Task: estimate the PET-OMat-S (machine-learned potential) result for orthorhombic Al4As3ScSe3 (Pmm2).
Answer: bulk elastic modulus 39 GPa

Q: What does DFT (PBEsol) give for orthorhombic Co6NbNi6TaW2 (Imm2)?
A: The bulk elastic modulus is 276 GPa.

Task: estimate the DFT (PBEsol) result for hexagonal AgAuCs6O2 (P-6m2).
Answer: bulk elastic modulus 9 GPa

Q: What does PET-OMAD-S (machine-learned potential) give for InAl2P2Sb (I-4m2)?
A: The bulk elastic modulus is 65 GPa.

Q: What does DFT-LDA give for hexagonal NaSe (P6_3/mmc)?
A: The bulk elastic modulus is 30 GPa.

Task: estimate the PET-OMAD-S (machine-learned potential) result for triclinic La4S5Se2Te (P1).
Answer: bulk elastic modulus 51 GPa

Task: estimate the DFT (PBEsol) result for orthorhombic Au6BiSb3Sn2 (Amm2).
Answer: bulk elastic modulus 90 GPa

Task: estimate the SevenNet-0 (machine-learned potential) result for rhombohedral N8Sc3Ti5 (R-3m).
Answer: bulk elastic modulus 241 GPa

Q: What does MACE-MPA-0+D3(BJ) (machine-learned potential) give for La4PbGeI4 (C2/m)?
A: The bulk elastic modulus is 26 GPa.

Q: What does DFT (PBEsol) give for InSbTe2 (R-3m)?
A: The bulk elastic modulus is 40 GPa.

Task: estimate the MEAM (force field) result for trigonal Ni7Ti5 (P-3m1).
Answer: bulk elastic modulus 155 GPa

Q: What does DFT (PBEsol) give for Nb2MnFe2Al (Cmcm)?
A: The bulk elastic modulus is 212 GPa.

Q: What does SevenNet-l3i5 (machine-learned potential) give for trigonal Co2Fe3Pt (P-3m1)?
A: The bulk elastic modulus is 231 GPa.

Q: What does DFT (PBEsol) give for Zr6Cu2PN (C2/m)?
A: The bulk elastic modulus is 136 GPa.

Q: What does PET-MAD-S 1.6 (machine-learned potential) give for monoclinic K2MgSe4Zr (P2/m)?
A: The bulk elastic modulus is 42 GPa.

Q: What does EAM (force field) give for TiCoAl (I4mm) (remark: doubtful: it relaxed to a cell whose proportions differ from the given one's by over 8%)?
A: The bulk elastic modulus is 105 GPa.

Task: estimate the SevenNet-l3i5 (machine-learned potential) result for orthorhombic InIr2O7Y (Imma).
Answer: bulk elastic modulus 190 GPa

Q: What does MACE-MPA-0 (machine-learned potential) give for cubic GeO6Pb2Si (Fm-3m)?
A: The bulk elastic modulus is 167 GPa.

Q: What does MACE-MPA-0 (machine-learned potential) give for In2Al3O8 (C2/m)?
A: The bulk elastic modulus is 162 GPa.

Task: estimate the PET-OMat-S (machine-learned potential) result for tetragonal Cu3Ni4Zn (I4/mmm).
Answer: bulk elastic modulus 167 GPa

Q: What does PET-MAD-S 1.6 (machine-learned potential) give for orthorhombic La3Sb2Sn (Immm)?
A: The bulk elastic modulus is 45 GPa.

Q: What does DFT (PBEsol) give for monoclinic Al2Cu2SeTe3 (C2)?
A: The bulk elastic modulus is 61 GPa.

Task: estimate the DFT (PBEsol) result for Hf3GeCN (P-3m1).
Answer: bulk elastic modulus 197 GPa

Task: estimate the r2SCAN meta-GGA result for rhombohedral C2Cr3 (R-3c).
Answer: bulk elastic modulus 302 GPa
Experimentally, C2Cr3 (Pnma) has a bulk modulus of 319 GPa (polycrystal, ultrasonic interferometry).

Q: What does MACE-MPA-0+D3(BJ) (machine-learned potential) give for rhombohedral BiCs6SbTe6 (R3m)?
A: The bulk elastic modulus is 11 GPa.

Q: What does MACE-MPA-0 (machine-learned potential) give for tetragonal Ir2Mg2Si (P4/mbm)?
A: The bulk elastic modulus is 134 GPa.

Q: What does PET-OMAD-S (machine-learned potential) give for tetragonal Ga2InTe4 (I-42m) (remark: doubtful: it relaxed to a cell whose proportions differ from the given one's by over 8%)?
A: The bulk elastic modulus is 24 GPa.

Task: estimate the SevenNet-0 (machine-learned potential) result for monoclinic C3Hf6N2O (C2/m).
Answer: bulk elastic modulus 224 GPa

Task: estimate the SevenNet-l3i5 (machine-learned potential) result for monoclinic KNaO2Tl2 (Cm).
Answer: bulk elastic modulus 19 GPa

Task: estimate the DFT (PBEsol) result for tetragonal Pd4RhSc5 (P4/mmm).
Answer: bulk elastic modulus 130 GPa

Q: What does r2SCAN meta-GGA give for tetragonal Co2LaPSi (I4mm)?
A: The bulk elastic modulus is 112 GPa.

Task: estimate the DFT (PBEsol) result for ZnAlNO (Pca21).
Answer: bulk elastic modulus 170 GPa